With DFT-LDA, we obtain for Al2PBi [R3m] an average volume per atom of 25.0 Å³ per atom. Calculations on sodium tantalate [R-3] with MACE-MPA-0+D3(BJ) (machine-learned potential) yield an average volume per atom of 13.0 Å³ per atom. When NaTaO3 (Pnma) is measured, the volume is 12.54 Å³/atom (diffraction).